Calculated properties

Calculations on In5Sn (C2/m, no. 12) with SevenNet-l3i5 (machine-learned potential) yield a heat of formation of 0.01 eV per atom. With HSE12, we obtain for TaRh2 (Cmmm, no. 65) a density of states within about 0.2 eV of the Fermi energy of 0.275 states/eV per atom. With DFT-r2SCAN, we obtain for InGa5P6 (P31m, no. 157) a heat of formation of -0.48 eV per atom. Calculations on Zr2Cu2GeSiSb2 (P-4m2) with OFR2 yield a density of states within about 0.2 eV of the Fermi energy of 0.204 states/eV per atom. With DFT (LDA), we obtain for Ti3WN2 (Imma, no. 74) a density of states within about 0.4 eV of the Fermi energy of 0.639 states/eV per atom. Calculations on LaAgW2O8 (I-4, no. 82) with DFT-PBEsol (remark: doubtful) yield a directionally averaged hole effective mass (harmonic mean) of 5.572 m_0. Calculations on InGa2 (R-3m) with DFT (LDA) yield a density of states within about 0.2 eV of the Fermi energy of 0.386 states/eV per atom and a Fermi velocity averaged over the Fermi surface of 11.03 10⁵ m/s. With DFT-PBEsol, we obtain for Ni3In2Ge (P6/mmm, no. 191) (ε_biax = -2.4% in the (11-20) plane) (remark: without LO-TO splitting) a highest phonon wavenumber at q = 0 (without LO–TO splitting) of 319 cm^-1. With PET-MAD-S 1.6 (machine-learned potential), we obtain for SrMgZn3 (I-4m2, no. 119) a stiffness matrix element C44 of 27.51 GPa and a Poisson's ratio (Voigt–Reuss–Hill average) of 0.345. With DFT-HSE06, we obtain for KLiCdTe2 (P3m1, no. 156) a calculated band gap Eg of 1.75 eV. With r2SCAN+D3(BJ), we obtain for ZrS3 (P21/m) (+2.25% uniaxial strain along [100]) a V/N of 21.1 Å³ per atom. Calculations on In5GaP4Sb2 (C222) (+1% uniaxial strain along [010]) with DFT (LDA) yield an E(ε) − E(0) of 0.441 meV/atom and a uniaxial stress (tension positive) of 0.522 GPa. Calculations on ScAl2BN4 (Pm, no. 6) with DFT-r2SCAN yield a heat of formation of -1.28 eV per atom. Calculations on HfSn3S3Se5 (P3m1, no. 156) with HSEsol yield a calculated minimum vertical band gap of 1.481 eV. With r2SCAN+D3(BJ)-ATM, we obtain for AlB2-type TiB2 (P6/mmm) a V/N of 8.4 Å³ per atom. Experiment gives it a volume of 8.55 Å³/atom (diffraction). Calculations on K2Li2MgZnTe4 (Cm, no. 8) with DFT-r2SCAN yield a me* of 0.22 m_0. Calculations on CuAu-ordered CuAlSe2 (P-4m2, no. 115) with DFT-HSE06 yield a calculated band gap Eg of 1.93 eV. When CuAlSe2 (I-42d) is measured, the band gap is 2.6 eV. With DFT-HSE06, we obtain for Cu3TaS2Te2 (Cmm2, no. 35) (at 4 GPa) a calculated band gap Eg of 1.78 eV. Calculations on PtAu3 (C2/m, no. 12) with MACE-MPA-0 (machine-learned potential) yield a V/N of 17.3 Å³ per atom. With HISS, we obtain for MgCr2SnO6 (R3, no. 146) (with the lattice vectors of MnCr2SnO6) a calculated band gap Eg of 5.48 eV. Calculations on In3YSb2Te6 (Cm, no. 8) with DFT-HSE06 yield a directionally averaged hole effective mass (harmonic mean) of 0.700 m_0 and a mixing enthalpy with respect to R3m InYTe2 and R3m InSbTe2 of 1.894 meV/atom. With r2SCAN+D4, we obtain for LiH (R3m, no. 160) (ε_biax = -3% in the (0001) plane) a calculated minimum vertical band gap of 3.909 eV. Calculations on Pb2GeSn (P3m1, no. 156) with DFT-HSE06 yield a lowest ω_opt(Γ) (< 0 if imaginary) of 21.76 cm^-1. Calculations on Ga2Te3 (Imm2, no. 44) with DFT-HSE06 yield a calculated minimum vertical band gap of 1.157 eV.